Simulation summary

Compound; Space group; System; Functional; Remark; Result; observed
HfO₈Si₂Sn; #6; -; PBEsol; -; theoretical VBM–CBM gap 2.30 eV; -
Cd₃S₂Se; #12; -1.2% (001) biaxial strain; PBEsol; -; "unit-cell parameter a 16.68 Å; lattice parameter b 3.832 Å; unit cell dimension c 7.857 Å; mass density 6.510 g/cm³; average nearest-neighbor distance 2.657 Å; shortest Se nearest-neighbour distance 2.656 Å"; -
Sr2FeOsO6; P4/mmm; -; PBE; -; "electronic DOS in a window of about ±0.2 eV centered on the Fermi energy 0.437 states/eV per atom; spin polarisation of the electronic states near the Fermi level 22.91 %; largest on-site spin moment 3.515 Bohr magnetons"; -
VWS2Se2; -; sheet; PBEsol; -; electronic DOS in a window of about ±0.2 eV centered on the Fermi energy 0.583 states/eV per atom; -
TiAu4; I4/m; -; PET-OMat-S (machine-learned potential); -; mean atomic volume 17.3 A^3/atom; -
CsInPd; #216; pressurized to 1.5 GPa; PBE; -; "unit-cell parameter a 7.335 Å; mass density 5.961 g/cm³; average nearest-neighbor distance 3.176 Å; avg. NN distance at the Cs site (4 neighbors) 3.176 Å"; -
Ni₃O₄ spinel; -; -; PBEsol; without LO-TO splitting; maximum zone-center phonon frequency (no LO-TO splitting) 650 cm⁻¹; -
CSiZr₂; #26; -; PBEsol; -; electronic DOS in a window of about ±0.2 eV centered on the Fermi energy 0.241 states/eV per atom; -
AuFe₃Ni₈; #47; -; PBEsol; -; "mass density 10.28 g/cm³; average nearest-neighbor distance 2.463 Å; unit-cell parameter a 3.535 Å; lattice parameter b 3.569 Å; unit cell dimension c 10.67 Å; avg. NN distance at the Au site (12 neighbors) 2.583 Å"; -
3C-SiC; F-43m; -; SCAN; doubtful: it includes the strain energy of another functional's geometry; E_f -0.34 eV atom⁻¹; formation enthalpy = -0.338 eV/atom (cubic, beta, 298.15 K)
Cl₃Cr₂F₃; -; two-dimensional crystal; PBEsol; -; total magnetic moment per atom 0.75 μB per atom; -
Si₂TiV; #65; +1.5% uniaxial strain parallel to [001]; PBEsol; doubtful; avg. Fermi velocity v_F 3.260 10⁵ m/s; -
Ni; I4/mmm; -; LDA; doubtful; spin polarisation of the electronic states near the Fermi level -41.87 %; -
GeSi₃TaTi; #21; -4.5% (010) biaxial strain; PET-OMat-S (machine-learned potential); -; mean atomic volume 14.0 A^3/atom; -
C₆GeSi₅; #156; -3% uniaxial strain parallel to [112̄0]; CHGNet 0.3.0 (machine-learned potential); -; "strain energy per atom 5.202 meV per atom; uniaxial tensile stress (negative in compression) -5.429 GPa"; -
Co₃Cu₂Ni₃; #166; pressurized to 5 GPa; PBE; -; theoretical VBM–CBM gap 0.00 eV; -
AuCuSn₈; #21; +1% uniaxial strain parallel to [010]; PBE; doubtful: the k-mesh, or the interpolation on it, may be too coarse; mean atomic volume 25.5 A^3/atom; -
Re2S3Se; -; sheet; PBEsol; doubtful: the cells may differ in a second way, such as a distortion that only some of them made, so their differences needn't come from the stated change; E_f -0.39 eV atom⁻¹; -
ordered Hf₀.₅Zr₀.₅Cl₄; #2; -2.4% (100) biaxial strain; PBE+D3(BJ); -; theoretical lowest direct bandgap 3.531 eV; -
ordered NiSe₀.₅S₀.₅; #187; strained +1.8% in shear between [11̄00] and [0001]; LDA; -; theoretical VBM–CBM gap 0.00 eV; -
L12 LaPb₃; -; +2% (001) biaxial strain; r2SCAN; -; "electronic DOS in a window of about ±0.2 eV centered on the Fermi energy 0.624 states/eV per atom; mean in-plane stress σ_∥ (positive = tensile) 0.941 GPa"; -
antifluorite Mg₂Pb; -; -; AM05; -; "polycrystalline P-wave velocity 3.758 km s⁻¹; polycrystalline transverse sound velocity 2.161 km s⁻¹; Θ_D (elastic) 237.8 K"; Debye temperature = 244 K
TaCr3Si4; R3; +1% uniaxial strain along [0001]; PBEsol; -; mean atomic volume 12.9 A^3/atom; -
Na₂Te₂Zn; #14; -; WC; -; electron effective mass m* 0.17 m0; -
ordered ZnSe₀.₅Te₀.₅; #156; -1% (112̄0) biaxial strain; PBE+D3; -; "strain energy per atom 1.609 meV per atom; mean in-plane stress σ_∥ (positive = tensile) -0.838 GPa"; -
hexagonal B₂Ti; -; strained +3.38% in shear between [0001] and [11̄00]; SevenNet-0 (machine-learned potential); without LO-TO splitting; maximum zone-center phonon frequency (no LO-TO splitting) 795 cm⁻¹; -
HP3-S₂Si; -; +1.5% (001) biaxial strain; PET-OMat-S (machine-learned potential); without LO-TO splitting; maximum zone-center phonon frequency (no LO-TO splitting) 527 cm⁻¹; unstrained S2Si (bulk chain structure of edge-sharing tetrahedra, Ibam): highest zone-centre phonon = 630 cm⁻¹ (Raman)
Mn₃Mo₃Sn₂; #6; -; r2SCAN; doubtful: it includes the strain energy of another functional's geometry; E_f 0.40 eV atom⁻¹; -
Cs2Sn2Cl3Br3; P4mm; +1.6% biaxial strain in the (110) plane; LDA; -; theoretical lowest direct bandgap 0.901 eV; unstrained CsSnCl1.5Br1.5 (alloy, Pm-3m): band gap = 2.26 eV (diffuse reflectance)
CuPt-ordered Ga₀.₅Al₀.₅As; -; +3.6% strain along [0001], no Poisson relaxation; PBE; -; "strain energy per atom 11.75 meV per atom; uniaxial tensile stress (negative in compression) 4.383 GPa"; -
stannite-type Cu₂MnS₄Sn; -; -; PBE; -; "electronic DOS in a window of about ±0.2 eV centered on the Fermi energy 0.116 states/eV per atom; spin polarisation of the electronic states near the Fermi level 18.27 %; largest on-site spin moment 4.115 Bohr magnetons"; ordered moment = 4.28 μB (single crystal, for Mn, 2 K, single-crystal neutron diffraction)
CrP; #194; constrained to the CrAs lattice; PBE; -; total magnetic moment per atom 1.27 μB per atom; -